Calculations on Na2HgSiS3Se (Cm, no. 8) with GW (G0W0@PBE) yield a calculated direct gap Eg,dir of 2.754 eV. Calculations on Mg3ZnTe4 (P-43m) (+3% biaxial strain in the (111) plane) with r²SCAN yield an E_strain of 13.12 meV per atom and an average in-plane stress (tensile positive) of 2.094 GPa. Calculations on Li2ZnSiSe4 (I-4, no. 82) with LDA yield an enthalpy of formation of -0.83 eV/atom. Calculations on Al4PAs2Sb (P-42m, no. 111) with GAM yield a calculated direct gap Eg,dir of 0.918 eV. Calculations on half-Heusler ScAuSn (-1% uniaxial strain along [001]) with PET-OMat-S (machine-learned potential) yield a volume per atom of 22.9 A^3/atom. Measurements on unstrained ScAuSn (F-43m) find a volume of 22.04 Å³/atom (diffraction). With GGA-PBEsol, we obtain for Ag4Zn2Si2Se7S (P1, no. 1) a volume per atom of 23.0 A^3/atom. With PET-OMat-S (machine-learned potential), we obtain for Y2Ir2In (Immm, no. 71) a volume per atom of 21.7 A^3/atom. With r²SCAN+rVV10, we obtain for ordered Sn0.75Ge0.25S (Pm, no. 6) a calculated density of 4.872 g/cc, an average nearest-neighbor distance of 2.552 Å, an a of 4.439 Å, a b-axis lattice constant of 3.873 Å, a length of lattice vector c of 11.04 Å and a β angle of the conventional unit cell of 90.11 °. With rVV10, we obtain for HfTi2Te6 (P-31m, no. 162) a lowest zone-centre optic mode frequency (negative when imaginary) of 64.79 cm-1. Calculations on Ba5N2S2 (C2/m) with r²SCAN yield a harmonic mean of the directional hole effective masses of 2.492 mₑ and a maximum zone-centre vibrational frequency of the computational cell of 348.8 cm-1. Calculations on Cs2HgSiSe4 (I-42m, no. 121) with TASK yield an electron band mass of 1.08 mₑ. Calculations on CrTiSi2C4 (P3m1) with r²SCAN+SOC yield a density of states within about 0.2 eV of the Fermi energy of 0.104 states/eV per atom, a largest on-site spin moment of 2.144 μ_B and a largest absolute orbital contribution to an atom's magnetic moment of 0.020 μ_B. Calculations on Ta2Ge (I4/mcm, no. 140) with PET-OMAD-S (machine-learned potential) yield a VRH shear modulus G of 91.80 GPa, a VRH-averaged elastic modulus E of 238.2 GPa, an elastic stiffness coefficient c11 of 300.9 GPa, an elastic stiffness coefficient c12 of 160.3 GPa, an elastic stiffness coefficient c13 of 143.2 GPa and an elastic stiffness coefficient c33 of 274.5 GPa. With GGA-PBEsol, we obtain for MgTiRhIn (F-43m, no. 216) (on the lattice of MgTiRhAl) a lowest zone-centre optic mode frequency (negative when imaginary) of 194.9 cm-1, an average high-frequency dielectric constant of 22.80, an orientationally averaged refractive index in the long-wavelength limit of 4.775 and a linear birefringence (e-ray index minus o-ray index) of 0.000. Calculations on Zn2GaPN4 (I-4, no. 82) (+2% biaxial strain in the (001) plane) with PBEsol+U yield a calculated direct gap Eg,dir of 3.381 eV. Calculations on β-AuSe (C2/m) with rVV10 yield a lowest zone-centre optic mode frequency (negative when imaginary) of 52.70 cm-1.